Compound, Symmetry, System, Functional, Remark, Theoretical energy gap [eV], measured
Ti2Au2Zn, "I4/mmm, tetragonal", -, r²SCAN, -, 0.00, -
BaYbO2, "R-3m, rhombohedral", -, DFT-LDA, -, 0.00, -
corundum-type indium(III) sulfide, -, -, r²SCAN+rVV10, -, 1.07, "In2S3 (beta, tetragonal, I41/amd): band gap = 2.0 eV (single crystal, optical absorption)"
Ni2PdGe3, "Cmmm, orthorhombic", -, r²SCAN, -, 0.00, -
Rb2LiAlAs2, P-4m2, -, HSE06+D3, -, 1.27, -
LiAg24Ca7F48, "P1, triclinic", -, HSE, -, 1.08, -
Nd2ReO5, "I4/m, tetragonal", -, HSE, 4f levels left out, 2.09, -
ordered ScAs0.5P0.5, "R-3m, rhombohedral", -, GGA-PBEsol, -, 0.00, -
GdAg7ZnSn3Te4Se8, P1, -, HSE, -, 1.06, -
Au3InO6, C2/m, -, HSE, -, 1.57, -
ordered Hg0.5Cd0.5As2, "F222, orthorhombic", -, HSE, -, 0.22, -
ordered Cu2Cd0.5Zn0.5GeO4, "P2/c, monoclinic", -, HSE, -, 1.81, -
K3Zn4InF12, "Im-3m, cubic", start: r²SCAN, GW (G₀W₀@r²SCAN), -, 6.99, -
Co9Ti3Si16B2O50, "Cm, monoclinic", -, r²SCAN+U+rVV10, -, 2.17, -
SeO2 (selenium dioxide), "I4/m, tetragonal", -, DD-r²SCANH with spin-orbit coupling, -, 7.33, -
MgPdTeO6, P-31c, -, r²SCAN, -, 2.08, -
MgTi2O3, "R-3m, rhombohedral", -, HSE, -, 1.18, -
ordered InSe0.25S0.75, "Pmn21, orthorhombic", -, evGW0, -, 2.08, -
Ce4CuO9, "Fmmm, orthorhombic", -, HSE, -, 2.70, -
VFeBi, "F-43m, cubic", -, r²SCAN, -, 0.00, -
MgIn10Se10S6, R3m, -, HSE, -, 0.97, -
CdGa4S7, "C2, monoclinic", -, HSE, -, 3.12, -
NdYB2N4, "R32, rhombohedral", -, r²SCAN, 4f levels left out, 2.68, -
HgSbP, P3m1, -, r²SCAN+rVV10, -, 0.00, -
Li2CuSbS4, "I-42m, tetragonal", -, HSE, -, 1.91, -
tetragonal magnesium fluoride, -, -, r²SCAN+rVV10, -, 8.05, optical gap = 11.8 eV (single crystal)
Ag2AlBSe4, I-4, -, r²SCAN, -, 1.79, -
ReTeSeCl4, "I-4, tetragonal", -, DD-r²SCANH with spin-orbit coupling, -, 3.69, -
ZrSiO, "P4/nmm, tetragonal", -, r²SCAN, -, 0.00, -
zircon-type ScVO4, I41/amd, -, HSE, -, 4.16, "optical gap = 3.49 eV (77 K, lowest band of the luminescence excitation spectrum)"
Bi3Mg2Br4, "P3, trigonal", -, HSE, -, 0.09, -
Ta3Ir4Al2Sb3, "P-43m, cubic", -, evGW0, -, 0.93, -